Computed values

## AlAsCo<sub>2</sub>Ta<sub>2</sub> (Pmm2)
HSE06 results
calculated band gap: 0.7 eV

## ordered SnSe<sub>0.5</sub>Te<sub>0.5</sub> (Cm), +1% uniaxial strain along [100]
rev-vdW-DF2 results
remark: doubtful: the gap is so narrow that the bands may be inverted
electron effective mass: 0.18 electron masses

## Al<sub>2</sub>CoSr (Cmcm)
MACE-MPA-0 (machine-learned potential) results
remark: without LO-TO splitting
highest zone-center phonon: 311 cm⁻¹

## AsBiPbS<sub>5</sub> (P-1)
PBEsol results
shear modulus (Hill average): 17.11 GPa
Young's modulus (Hill average): 41.86 GPa
Poisson's ratio (Hill average): 0.223
longitudinal speed of sound in a polycrystal: 2.925 km/s
transverse speed of sound in a polycrystal: 1.747 km/s

## CoPtSe<sub>4</sub> (P1)
rVV10 results
formation energy: -0.3 eV per atom

## θ-Al2O3 (C2/m), +3.38% shear strain between [100] and [010]
WC results
hole mass (harmonic mean over directions): 3.810 m_e
energy relative to the unstrained cell: 3.835 meV/atom
shear stress: 3.840 GPa

## BaLa2FeS5 (I4/mcm), spins ferromagnetic
vdW-DF results
calculated band gap: 0.0 eV

## Ag9Cu (P4/m), +3% biaxial strain in the (100) plane
EAM (force field) results
energy relative to the unstrained cell: 7.868 meV/atom
mean in-plane stress, positive in tension: 2.236 GPa

## ScU3Cu8Si8 (I4mm)
r2SCAN results
density of states within about 0.4 eV of the Fermi level: 0.587 states/eV per atom
spin polarisation near the Fermi level: 45.82 %
largest spin moment on one atom: 2.337 μB

## FeB-type manganese monoboride (Pnma), +1.5% uniaxial strain along [010]
optPBE-vdW results
magnetic moment: 0.9 μB per atom
experimental value: unstrained MnB (Pnma): saturation moment per atom = 0.93 μB (VSM)

## tungsten (W) (Fd-3m), +0.75% biaxial strain in the (001) plane
MN12-SX results
calculated band gap: 0.0 eV
experimental value: unstrained W (Im-3m): band gap = 0 eV (a metal, no gap)

## Pb4Sn2S3Te3 (P3m1)
PET-OMAD-S (machine-learned potential) results
formation energy: -0.4 eV per atom

## AsLa<sub>4</sub>P<sub>2</sub>Se (P2/m)
HSE06 results
formation energy: -2.0 eV per atom

## Cu<sub>2</sub>GaMg (I-4m2)
r2SCAN results
remark: doubtful
density: 6.579 g/cm³

## Ir<sub>4</sub>MoNi<sub>2</sub>W<sub>5</sub> (Cm), -2.4% biaxial strain in the (001) plane
r2SCAN results
remark: doubtful
energy relative to the unstrained cell: 24.21 meV/atom

## CCu<sub>3</sub>S<sub>4</sub> (I-42m), -1% uniaxial strain along [001]
LDA results
remark: doubtful: the average over energy may be far from the value at the Fermi level itself, and can even change the other way
density of states within about 0.2 eV of the Fermi level: 0.632 states/eV per atom

## AlCoMg<sub>2</sub> (P6<sub>3</sub>/mmc)
PET-OMat-S (machine-learned potential) results
volume: 17 Å³ per atom

## BaCaCl<sub>6</sub>In<sub>2</sub> (R3), on the lattice of CaIn2PbCl6
HSE06 results
calculated band gap: 4.4 eV

## double perovskite Sr2AlTaO6 (Fm-3m), -1% uniaxial strain along [110]
TPSSh results
calculated smallest direct gap: 4.531 eV
median energy of the optical transitions: 10.41 eV

## Al<sub>3</sub>CoW<sub>2</sub> (R-3m)
EAM (force field) results
remark: doubtful: it relaxed to a cell whose proportions differ from the given one's by over 8%
bulk modulus: 181 GPa

## Heusler Co<sub>2</sub>FeGa
PBEsol results
volume: 11 Å³ per atom
experimental value: volume = 11.80 Å³/atom (diffraction)

## C<sub>20</sub>H<sub>16</sub>Br<sub>2</sub> (P-1)
rVV10 results
calculated band gap: 2.9 eV

## Mg<sub>3</sub>PbS<sub>6</sub>Zn<sub>2</sub> (P1)
r2SCAN results
hole mass (harmonic mean over directions): 0.917 m_e

## delafossite CuLaO<sub>2</sub>, -0.8% biaxial strain in the (10-10) plane
PBEsol+D3(BJ)-ATM results
energy relative to the unstrained cell: 1.424 meV/atom
mean in-plane stress, positive in tension: -1.638 GPa

## LiVOsSn (F-43m), on the lattice of LiNbOsSn
optB88-vdW results
bulk modulus: 114 GPa

## aluminum nitride (AlN) (F-43m), +3% shear strain between [110] and [001]
PET-MAD-S 1.6 (machine-learned potential) results
energy relative to the unstrained cell: 5.761 meV/atom
shear stress: 5.835 GPa

## Au<sub>2</sub>GaInPt<sub>4</sub> (P4/mmm)
PET-MAD-S 1.6 (machine-learned potential) results
lowest optical phonon at the zone centre (negative if imaginary): 18.84 cm⁻¹

## Mn<sub>2</sub>O<sub>6</sub>Y (P-31m)
PBEsol+SOC results
magnetic moment: 0.6 μB per atom

## copper aluminum disulfide (CuAlS<sub>2</sub>) (R3m)
optB88-vdW results
formation energy: -0.9 eV per atom

## CuRu<sub>3</sub>Y<sub>2</sub> (R-3m), +2.4% biaxial strain in the (0001) plane
PET-MAD-S 1.6 (machine-learned potential) results
volume: 18 Å³ per atom

## C<sub>3</sub>H<sub>12</sub>AlN (R3m)
rVV10 results
volume: 9 Å³ per atom

## Al<sub>5</sub>W (R32), +2% biaxial strain in the (10-10) plane, other dimensions held
HSE06 results
density of states within about 0.2 eV of the Fermi level: 0.262 states/eV per atom
energy relative to the unstrained cell: 12.58 meV/atom
mean in-plane stress, positive in tension: 6.377 GPa